DFT results

O12 Pb3 Sn3 W1 (R3) by CHGNet 0.3.0 (machine-learned potential) => V/N 14 Å3/atom
Pt3 Si8 Ta5 (Pm), ε$_{biax}$ = +2.25% in the (001) plane by GGA-PBEsol => V/N 15 Å3/atom
Al1 Ga1 P2 (Pmn2$_{1}$) by GGA-PBE => V/N 21 Å3/atom
periclase (MgO) by LAK => V/N 9 Å3/atom; vs expt.: volume = 9.34 Å³/atom (diffraction)
LuYOsAu (F-43m) by PET-MAD-S 1.6 (machine-learned potential) => V/N 21 Å3/atom
Al6 N8 Sn1 Zn1 (Pm), uniaxially strained by -1.5% along [010] by SevenNet-l3i5 (machine-learned potential) => V/N 11 Å3/atom
C1 Si3 (P3m1), ε$_{biax}$ = +0.8% in the (0001) plane by Tersoff (force field) => V/N 15 Å3/atom
Br2 H1 Na1 Zn1 (Pmmm), at 5 GPa by LDA => V/N 17 Å3/atom
Pt1 Ru11 (Pmm2), uniaxially strained by +1.5% along [100] by GFN1-xTB (tight binding) => V/N 15 Å3/atom
PdTe2 (P-3m1), +3.6% biaxial strain in the (0001) plane by RPBE => V/N 27 Å3/atom; vs expt.: unstrained PdTe2 (P-3m1): volume = 23.90 Å³/atom (113 K, diffraction)
Pb2 Se1 Te1 (P4mm) by LDA => V/N 30 Å3/atom
Ga1 In3 N4 (P6$_{3}$mc), ε$_{biax}$ = +2% in the (10$\bar{1}$0) plane by MACE-MPA-0 (machine-learned potential) => V/N 15 Å3/atom
O6 Pb1 Ru2 Sn1 (P4/mmm), at 8 GPa by PET-OMat-S (machine-learned potential) => V/N 12 Å3/atom
Mg3ZnO4 (P4/mmm), -3% uniaxial strain along [001] by LDA => V/N 9 Å3/atom
Te8 W1 Zr1 (P422), uniaxially strained by +1.6% along [110] by PET-OMat-S (machine-learned potential) => V/N 31 Å3/atom
Cd2AsCl (P3m1), at 4.5 GPa by PBE+D3(BJ) => V/N 25 Å3/atom